DFT results

| compound | space group | system | functional | remark | VBM depth below vacuum [eV] | expt. |
|---|---|---|---|---|---|---|
| L21 TaCo2Al(110) surface | - | 4.2 Å film | HISS | - | 5.10 | - |
| zirconium(IV) selenide(100) surface | Pca2_1 | 6.7 Å film | r²SCAN | - | 4.47 | ZrSe2 (P-3m1): ionisation energy 6.12 eV (single crystal, (001) face, photoemission) |
| Sn2ZnO3 | Pmn2_1 | two-dimensional (2D) nanosheet, 2 layers | HSE12 | - | 5.51 | - |
| CdZnS2 | Pmc21 | (110) surface, 6.8 Å film | HSE | - | 6.59 | - |
| Cd5SSe2Te2(010) surface | Cm | 4.4 Å film | PBEsol+D3 | - | 5.71 | - |
| SnTeS4 | C2/m | sheet, 2 layers | r2SCAN+D3(BJ) | - | 6.04 | - |
| KTlSe3(110) surface | Cmc2_1 | 12.0 Å film | HISS+SOC | - | 5.35 | - |
| PdN2O6 | P21/c | sheet, 2 layers | LDA | - | 7.22 | - |
| K2NiF4-type Ca2SiO4 | I4/mmm | (100) surface, 5.3 Å film | r²SCAN | - | 4.04 | - |
| ZrSnS4(100) surface | P2_1 | 12.5 Å film | r²SCAN | - | 6.77 | - |
| diantimony trisulfide | P2_1/c | two-dimensional (2D) nanosheet, 2 layers | r2SCAN+D3(BJ) | - | 5.91 | - |
| NaIn2I3(001) surface | Immm | 7.2 Å film | TM | - | 5.13 | - |
| ZrSnTe4 | Cmc2_1 | two-dimensional (2D) nanosheet, 1 layer | HSE12 | - | 5.15 | - |
| CaAg4P2 | P42/mnm | (001) surface, 4.1 Å film | HSE | - | 4.86 | - |
| In4PAsSb2(11-20) surface | P3m1 | 8.8 Å film | HISS+SOC | - | 5.30 | - |
| LiVF6 | C2/m | (100) surface, 11.3 Å film | LAK | - | 10.28 | - |
| Pb2RuBiO6 | - | film with its surfaces parallel to the (001) planes, about 8 Å thick (on the ordered crystal's own axes), with Ba for the outermost Pb | GGA-PBEsol | - | 2.43 | - |
| Cs2ReFBr5(100) surface | I4mm | 11.2 Å film | HISS | not the ground state | 7.24 | - |
| Cu2CdGeSSe3(010) surface | Cm | 8.0 Å film | HSEsol | - | 6.15 | - |
| Cs2ZrCl4Br2(001) surface | C2/m | 12.2 Å film | GGA-PBEsol | - | 6.50 | - |
| potassium lanthanum sulfide(11-20) surface | R-3m | 8.5 Å film | LDA | - | 4.62 | - |
| NaAcTe2(11-20) surface | R-3m | 9.4 Å film | GGA-PBEsol | - | 4.49 | - |
| BiSO | I4/mmm | (100) surface, 7.8 Å film | SOGGA | - | 4.52 | - |
| In3Ga2PSb4 | R3m | (11-20) surface, 4.4 Å film | GGA-PBEsol | - | 5.00 | - |